Simulation summary

When cubic MgAl3 (Pm-3m) is calculated with DFT (PBEsol), the mean atomic volume is 17.4 Å³ per atom.

We ran rMS-RPBEl on tetragonal YMoGe (P4/nmm) and found that its mean atomic volume is 19.9 Å³ per atom.

When orthorhombic Al5P3As2 (Imm2) is calculated with r2SCAN meta-GGA, the mean atomic volume is 21.4 Å³ per atom.

When monoclinic W2S3Te (Pm) is calculated with HSE06+D3, the mean atomic volume is 19.9 Å³ per atom.

When cubic InTe (indium monotelluride) (Fm-3m) (+1.2% biaxial strain in the (111) plane) is calculated with MACE-MPA-0 (machine-learned potential), the mean atomic volume is 31.5 Å³ per atom. When unstrained InTe (Fm-3m) is measured, the volume is 29.22 Å³/atom (diffraction).

When tetragonal Fe2CoPd2Ni (P4mm) is calculated with EAM (force field), the mean atomic volume is 12.6 Å³ per atom.

When double perovskite MgLa2TiO6 is calculated with DFT (PBEsol), the mean atomic volume is 12.0 Å³ per atom. Experimentally, MgLa2TiO6 (P21/c) has a volume of 12.10 Å³/atom (diffraction).

We ran DFT (PBEsol) on WSi5C6 (P3m1) and found that its mean atomic volume is 10.7 Å³ per atom.

When monoclinic AgPt5 (C2/m) is calculated with HSE06 hybrid DFT, the mean atomic volume is 15.4 Å³ per atom.

When monoclinic Cu2GeS3 (Cc) (-0.75% biaxial strain in the (001) plane) is calculated with DFT (PBEsol), the mean atomic volume is 17.8 Å³ per atom.

When triclinic RbB3S5 (P1) is calculated with AM05, the mean atomic volume is 21.9 Å³ per atom.

We ran DFT-LDA on monoclinic Ag2CuAl3 (Pm) and found that its mean atomic volume is 14.9 Å³ per atom.

When trigonal Sn2Si (P-3m1) is calculated with DFT-LDA, the mean atomic volume is 28.6 Å³ per atom.

We ran MACE-MPA-0 (machine-learned potential) on NiAs-type magnesium selenide (P63/mmc) (+2% biaxial strain in the (0001) plane) and found that its mean atomic volume is 21.7 Å³ per atom.

When rhombohedral Sc2O3 (scandium oxide) (R-3) is calculated with DFT-LDA, the mean atomic volume is 11.8 Å³ per atom. Experimentally, Sc2O3 (Ia-3) has a volume of 11.92 Å³/atom (diffraction).

When tetragonal Hg2STe (P-4m2) (+1% biaxial strain in the (001) plane) is calculated with SCAN+rVV10, the mean atomic volume is 29.7 Å³ per atom.

When tetragonal TaNbZn2 (P4/mmm) is calculated with DFT-LDA, the mean atomic volume is 15.2 Å³ per atom.

When tetragonal MgCo (P4/mmm) is calculated with DFT-LDA, the mean atomic volume is 13.1 Å³ per atom. As measured, MgCo (Fd-3m) has a volume of 15.57 Å³/atom (diffraction).

When cubic PtRu3 (Pm-3m) is calculated with DFT (PBEsol), the mean atomic volume is 13.7 Å³ per atom.

We ran r2SCAN meta-GGA on tetragonal K2TlInCl8 (I-4) and found that its mean atomic volume is 30.5 Å³ per atom.

We ran AM05 on tetragonal Sc2RuCo (P4/mmm) and found that its mean atomic volume is 15.2 Å³ per atom.

We ran DFT (PBEsol) on tetragonal BaZn4Si3 (P4/mmm) and found that its mean atomic volume is 18.4 Å³ per atom.

When Rb4SeTe (R-3m) is calculated with DFT-LDA, the mean atomic volume is 43.3 Å³ per atom.

We ran non-SCC DFTB (tight binding) on alpha-quartz SiO2 (P3221) and found that its mean atomic volume is 12.3 Å³ per atom. Experiment gives it a volume of 12.58 Å³/atom (298 K, diffraction).

We ran DFT-LDA on triclinic CdZnSi2SbP3 (P1) (at 8 GPa) and found that its mean atomic volume is 19.5 Å³ per atom.

When monoclinic Ba2AuIn3 (Cm) (at 2 GPa) is calculated with DFT (PBEsol), the mean atomic volume is 28.3 Å³ per atom.

We ran MACE-MPA-0 (machine-learned potential) on monoclinic AgPbBi (C2/m) and found that its mean atomic volume is 29.6 Å³ per atom.

We ran PET-OMat-S (machine-learned potential) on trigonal Ti2SiMoC4 (P3m1) and found that its mean atomic volume is 12.5 Å³ per atom.

We ran HSE06 hybrid DFT on tetragonal Pt2CuGa (P4/mmm) and found that its mean atomic volume is 14.0 Å³ per atom.

When monoclinic Sc2SeS2 (Pm) is calculated with vdW-DF2, the mean atomic volume is 24.3 Å³ per atom.

When orthorhombic Ba2Pt2SnSbGe4 (Amm2) is calculated with r2SCAN meta-GGA, the mean atomic volume is 23.6 Å³ per atom.

We ran r2SCAN+SOC on monoclinic Zr2P2O (C2/m) (-2% biaxial strain in the (100) plane) and found that its mean atomic volume is 18.4 Å³ per atom.